Computed values

| Formula | Space group | Functional | Result | measured |
|---|---|---|---|---|
| karrooite (magnesium dititanate) | Cmcm | HSE06 | lattice constant a 3.714 Å; lattice constant b 9.698 Å; lattice constant c 10.007 Å | a = 3.745, b = 9.749, c = 9.991 Å (powder XRD, on the paper's own axes) |
| calcite-type GaBO3 | R-3c | HSE06+D3 | lattice constant a 4.557 Å; lattice constant c 14.129 Å | a = 4.566, c = 14.176 Å (100 K, diffraction) |
| AlB2-type NbB2 | P6/mmm | rev-vdW-DF2 | lattice constant a 3.103 Å; lattice constant c 3.324 Å | a = 3.102, c = 3.285 Å (hexagonal) |
| orthorhombic copper zinc silicon sulfide | - | rev-vdW-DF2 | lattice constant a 7.338 Å; lattice constant b 6.428 Å; lattice constant c 6.144 Å | a = 7.437, b = 6.4, c = 6.139 Å (single crystal, 296 K, single-crystal X-ray diffraction, on the paper's own axes) |
| c-Zr3N4 | I-43d | PBEsol | lattice constant a 6.703 Å | a = 6.74 Å (cubic (c-Zr3N4)) |
| hcp gadolinium metal | P63/mmc | LDA | lattice constant a 3.478 Å; lattice constant c 5.517 Å | a = 3.634, c = 5.781 Å (α, hP2, 298 K) |
| beta-Ga2O3 | C2/m | rev-vdW-DF2 | lattice constant a 12.360 Å; lattice constant b 3.071 Å; lattice constant c 5.854 Å; cell angle β 103.77 degrees | a = 12.2 Å (beta (monoclinic), 300 K, on the paper's own axes) |
| 2D layered perovskite cesium antimony iodide | - | HSEsol | lattice constant a 8.386 Å; lattice constant c 10.321 Å | a = 8.435, c = 10.39 Å (diffraction) |
| potassium metaborate | R-3c | revTPSS | lattice constant a 12.802 Å; lattice constant c 7.457 Å | a = 12.77, c = 7.35 Å |
| rutile GeO2 | P42/mnm | optB88-vdW | lattice constant a 4.460 Å; lattice constant c 2.907 Å | a = 4.396 Å (298 K, X-ray powder diffraction) |
| La3LuSe6 | Pnnm | AM05 | lattice constant a 14.558 Å; lattice constant b 17.513 Å; lattice constant c 4.139 Å | a = 14.62, b = 17.574, c = 4.154 Å (single crystal, 193 K, single-crystal X-ray diffraction, on the paper's own axes) |
| BiCuOSe | P4/nmm | AM05 | lattice constant a 3.899 Å; lattice constant c 8.915 Å | a = 3.921, c = 8.913 Å (298 K) |